In experiments on unstrained Pt3In2 (hexagonal Pt3Tl2 type, P63/mmc), a = 5.576, c = 13.692 Å (300 K, x-ray powder diffraction).
Task: estimate the DFT (PBEsol) result for Pt3In2 [P63/mmc] (-2.25% uniaxial strain along [0001]).
Answer: cell length a 5.607 angstrom, c lattice constant 13.42 angstrom, ρ 14.82 g/cm^3, average nearest-neighbor distance 2.725 angstrom, shortest In nearest-neighbour distance 2.705 angstrom and d_max from In to its first coordination shell 2.880 angstrom

Q: What does GW (G0W0@PBE) give for antifluorite K2S?
A: The calculated bandgap is 4.00 eV.

Q: What does DFT (PBEsol) give for HfZr3C3N [R3m, no. 160] (+2.4% biaxial strain in the (0001) plane, other dimensions held)?
A: The DOS near EF (about ±0.2 eV) is 0.165 states/eV per atom, the energy relative to the unstrained structure is 25.45 meV/atom and the mean in-plane stress (negative in compression) is 13.29 GPa.

Q: What does DFT (r2SCAN) give for ordered Si0.5Ge0.5 [C2/m, no. 12]?
A: The cell length a is 17.09 angstrom, the lattice parameter b is 3.925 angstrom, the c lattice constant is 7.841 angstrom, the ρ is 3.921 g/cm^3, the average nearest-neighbor distance is 2.384 angstrom and the conventional-cell β is 103.3 degrees.

Experiment gives NbIrGe (Pnma) a = 6.455, b = 3.892, c = 7.411 Å (diffraction, on the paper's own axes).
Q: What does DFT (PBE) give for NbIrGe [Pnma, no. 62] (-0.75% biaxial strain in the (001) plane)?
A: The cell length a is 6.453 angstrom, the lattice parameter b is 3.893 angstrom, the c lattice constant is 7.507 angstrom, the ρ is 12.60 g/cm^3, the average nearest-neighbor distance is 2.551 angstrom and the shortest Ge nearest-neighbour distance is 2.470 angstrom.

Task: estimate the HSE06@PBE result for LaYLu2O6 [Pm, no. 6] (-2% uniaxial strain along [100]).
Answer: calculated bandgap 5.38 eV

Q: What does PET-OMAD-S (machine-learned potential) give for TaHf2VC2 [Cm]?
A: The G_VRH is 82.19 GPa, the E_Hill is 212.4 GPa, the Hill-averaged Poisson ratio is 0.292, the polycrystalline longitudinal sound velocity is 4.805 km/s, the polycrystalline shear wave velocity is 2.603 km/s and the elastic Debye temperature θD is 359.0 K.

Q: What does PW91 give for CeRhIn5 [P4/mmm, no. 123] (-3.6% biaxial strain in the (001) plane)?
A: The total magnetic moment per atom is 0.10 μB/atom.

Q: What does PBE+U give for Na4Eu2GeAs4 [Cc, no. 9]?
A: The cell length a is 9.681 angstrom, the lattice parameter b is 16.70 angstrom, the c lattice constant is 7.435 angstrom and the conventional-cell β is 91.60 degrees.

Q: What does MACE-MPA-0+D3(BJ) (machine-learned potential) give for Hg6S2SeTe3 [Cm, no. 8] (-1% biaxial strain in the (001) plane)?
A: The V/N is 30.9 Å^3/atom.

Q: What does mBJ give for K3FeF6 [Fm-3m]?
A: The maximum spin magnetic moment on a single atom is 4.280 μ_B.

Task: estimate the non-SCC DFTB (tight binding) result for rock-salt SiC [Fm-3m] (+3% biaxial strain in the (001) plane, other dimensions held).
Answer: energy relative to the unstrained structure 85.71 meV/atom and mean in-plane stress (negative in compression) 36.06 GPa

Task: estimate the PBE+D3(BJ) result for ordered W0.5Mo0.5Se2 [P-6m2, no. 187] (-1.6% biaxial strain in the (0001) plane) (remark: without LO-TO splitting).
Answer: highest optical phonon frequency at Γ 352 cm⁻¹

Task: estimate the HSE06@PBE result for LaInO3 [Pm-3m, no. 221].
Answer: calculated bandgap 3.64 eV

Q: What does DFT (PBE) give for Ga2CS [P3m1] (+1% biaxial strain in the (0001) plane)?
A: The energy relative to the unstrained structure is 2.302 meV/atom and the mean in-plane stress (negative in compression) is 2.385 GPa.

Q: What does DFT (r2SCAN) give for SnCdSe2 [P4/mmm]?
A: The V/N is 25.0 Å^3/atom.